With PET-MAD-S 1.6 (machine-learned potential), we obtain for C$_3$Ge$_4$Pb$_7$ in R3m a volume of 26 Å³ per atom.
With WC, we obtain for a sheet of TaTe2 (remark: doubtful) a density of states within about 0.2 eV of the Fermi level of 0.667 states/eV per atom.
With PBE+D3(BJ), we obtain for HfSe$_4$Sn in P-3m1 a volume of 25 Å³ per atom.
Calculations on HfO$_6$Pb$_2$Ti in P4/mmm with PBE (remark: without LO-TO splitting) yield a top optical phonon of 725 cm⁻¹.
Calculations on C$_3$Ta$_2$Ti in C2/m with CHGNet 0.3.0 (machine-learned potential) yield a volume of 11 Å³ per atom.
With HSE06@PBE, we obtain for a sheet of GeSn3O4 an ionization potential of 5.9 eV.
Calculations on HfGe2SiO8 in Pm with r2SCAN yield a hole mass (harmonic mean over directions) of 1.587 m_e.
With PBE, we obtain for HfMoSi$_4$Ti$_2$ in Pmm2 (at p = 2 GPa) a lattice constant a of 3.585 Å, a density of 6.558 g/cm³, a mean distance to the nearest neighbour of 2.585 Å and a change in volume of -1.890 %.
With PBEsol, we obtain for HfN$_4$Ti$_2$Zr in Pmmm (+2.4% (100) biaxial strain, out-of-plane dimension fixed) a density of states within about 0.2 eV of the Fermi level of 0.427 states/eV per atom, an energy relative to the unstrained cell of 24.12 meV/atom and a mean in-plane stress, positive in tension of 14.61 GPa.
Calculations on As$_3$BiGaIn$_3$ in Amm2 with PBEsol yield a bulk modulus of 49 GPa.
Calculations on GaNiTi in P-62m with SevenNet-0 (machine-learned potential) yield a volume of 14 Å³ per atom. Experimentally, it has a volume of 14.08 Å³/atom (diffraction).
Calculations on Sn2Si3Ge5 in Imm2 (+1.5% uniaxial strain along [010]) with SevenNet-0 (machine-learned potential) yield a volume of 25 Å³ per atom.
With PBE, we obtain for KO$_6$ScZr$_2$ in P4/mmm a volume of 14 Å³ per atom.
With PBE, we obtain for BiGe$_2$SbTe$_5$ in Cm (remark: doubtful: it includes the strain energy of another functional's geometry) an energy of formation of -0.1 eV per atom.
With revPBE, we obtain for GeN$_8$Si$_5$ in Pm a hole mass (harmonic mean over directions) of 1.056 m_e.
With LDA (VWN), we obtain for O3-CrKS$_2$ (with the lattice vectors of KTiS$_2$) a largest spin moment on one atom of 2.876 μB. Measurements on unstrained CrKS2 (R-3m) find an ordered moment of 3.04 μB (powder, for Cr, neutron diffraction).
With RPBE, we obtain for CGe$_2$Si$_2$Sn in P3m1 (at p = 5 GPa) a density of states within about 0.4 eV of the Fermi level of 0.129 states/eV per atom.
Calculations on IrNiO$_6$Sr$_3$ in R-3c with PBE+U yield a largest spin moment on one atom of 1.770 μB. Experimentally, IrNiO6Sr3 (R-3c) has an ordered moment of 1.5 μB (rhombohedral chain structure (K4CdCl6-type), for Ni, 2 K, neutron powder diffraction).
With GFN1-xTB (tight binding), we obtain for As$_3$BiGa$_4$ in Pmm2 a volume of 27 Å³ per atom.
With LDA, we obtain for IIn$_2$P in P3m1 (at p = 3 GPa) a density of states within about 0.4 eV of the Fermi level of 0.237 states/eV per atom.
Calculations on C$_2$PbSi in P3m1 with PBEsol yield an energy of formation of 0.8 eV per atom.
With PET-OMat-S (machine-learned potential), we obtain for CrF$_6$Li$_2$ in P4$_2$/mnm (uniaxial strain ε = -0.5% along [001]) a volume of 11 Å³ per atom. As measured, unstrained CrF6Li2 (P21/c) has a volume of 10.38 Å³/atom (diffraction).
With PBE+D3(BJ), we obtain for Nb$_3$S$_4$Se$_4$Ta in P3m1 (biaxially strained by +1.2% in the (0001) plane) a lattice constant a of 3.404 Å, a lattice constant c of 24.29 Å, a density of 6.155 g/cm³, a mean distance to the nearest neighbour of 2.527 Å, a shortest distance from Se to its first shell of neighbours of 2.589 Å and a longest distance from Se to its first shell of neighbours of 2.613 Å.
Calculations on BaO$_3$SrZn in Imm2 with CHGNet 0.3.0 (machine-learned potential) (remark: without LO-TO splitting) yield a top optical phonon of 426 cm⁻¹.